Simulation summary

Ba2ZnGe in P21/m / r²SCAN / interband ε2 at 0.5 eV: 21 / interband ε2 at 0.75 eV: 16 / interband ε2 at 1 eV: 15 / interband ε2 at 1.25 eV: 19 / interband ε2 at 1.5 eV: 17 / interband ε2 at 2 eV: 12
Ag6Zn in R-3m / r²SCAN / mean atoms-in-molecules (AIM) charge on Ag: -0.05 e / mean atoms-in-molecules (AIM) charge on Zn: 0.32 e
V6Cr5Mn in Immm / r²SCAN / elastic stiffness C44: 44.1 GPa / elastic stiffness C55: 105 GPa / elastic stiffness C66: 44.9 GPa
C11H9CuIN3O in P-1 / r2SCAN+rVV10 / calculated minimum vertical gap between the valence and conduction bands: 1.31 eV / calculated Eg^SOC: 1.30 eV
RbV2Br8 in P-1 / r2SCAN+U+rVV10 / electronic density of states at the Fermi level N(EF): 0.46 per eV per atom
Y3Rh2Ge2 in Pbcm / r²SCAN / ΔHf: -1.00 eV atom⁻¹
Li2SrRu2O7 in I4/mmm / r2SCAN shifted to the HSE06 gap / calculated onset–gap separation (E_onset − E_gap): 0.36 eV / direct absorption onset at α = 10 μm⁻¹: 2.62 eV / α_dir(589 nm): 0.84 per μm / theoretical maximum power conversion efficiency of a 0.5 μm thick solar cell from direct absorption: 16.7 %
La3MgIn2 in P4/mmm / r²SCAN / Re εr at 633 nm wavelength: 0.07 / ε2 at 633 nm: 21
UMn5P3 in Pnma / r²SCAN / bulk modulus B0: 101 GPa
RbZrCl5 in C2/c / r2SCAN+rVV10 / mean atomic volume: 28.9 Å³/atom
LaNi2RuGa4 in R-3m / r²SCAN / bulk modulus B0: 113 GPa
LaMo2O6 in P21 / HSE / calculated band-gap energy: 1.78 eV
Ca7Ge3N2 in Cmmm / r²SCAN / ΔHf: -0.86 eV atom⁻¹
Sr3MgAl8 in R3m / r²SCAN / Sr 4d partial density of states at the Fermi level per eV per Sr atom: 0.48 / Al 3p partial density of states at the Fermi level per eV per Al atom: 0.39
EuIrGeH in P4/nmm / r²SCAN / mean atomic volume: 16.7 Å³/atom
Y4PI5 in C2/m / r2SCAN+rVV10 / interband ε2 at 3 eV: 2.2 / interband ε2 at 5 eV: 5.5
Bi4GeTe7 in P-3m1 / r2SCAN+rVV10 / ∂Eg/∂p: -138 meV/GPa / calculated change in band gap per unit volumetric strain: 4.05 eV / calculated volume deformation potential of the minimum direct band gap: 4.05 eV / incompressibility K: 29.4 GPa
TiPt4Zn2Ga in P4/mmm / r²SCAN / ħω_p: 5.23 eV / square root of the mean-square Fermi velocity: 6.98 ×10⁵ m/s / ρλ: 12.9 ×10⁻¹⁶ Ω m² / minimum plasma energy ħω_p: 1.34 eV / maximum plasma energy ħω_p: 6.33 eV / ρ × λ (best axis): 8.78 ×10⁻¹⁶ Ω m²
Yb2(C3H2O6)3·6H2O in R32 / r2SCAN+rVV10 / average atomic basin volume of ytterbium from Bader analysis: 11.4 Å³ / average atomic basin volume of hydrogen from Bader analysis: 1.6 Å³ / average atomic basin volume of carbon from Bader analysis: 4.7 Å³ / average atomic basin volume of oxygen from Bader analysis: 15.5 Å³
NaCo2As3O10 in P-1 / r2SCAN+U / mean atomic volume: 12.5 Å³/atom; vs experiment: volume 12.44 Å³/atom (298 K, diffraction)
MgTiCo2 in P4/mmm / r²SCAN / ⟨ε2^inter⟩ (800–2500 nm): 21
Ba3CeSe7 in Imm2 / r2SCAN+rVV10 / electron effective mass along a: 12 mₑ
FrGdZnTe3 in Cmcm / r2SCAN+rVV10 / centroid of the occupied Te 5s PDOS (E_VBM = 0): -10.50 eV / electron occupation of the 5p subshell per tellurium atom: 4.8 / centroid of the occupied Te 5p PDOS (E_VBM = 0): -1.81 eV
LaMnO3 in Pm-3m / r2SCAN+U / perceptual lightness L*: 43 / redness (a*): 17 / CIE 1976 b* coordinate: 22 / metric chroma C*ab: 28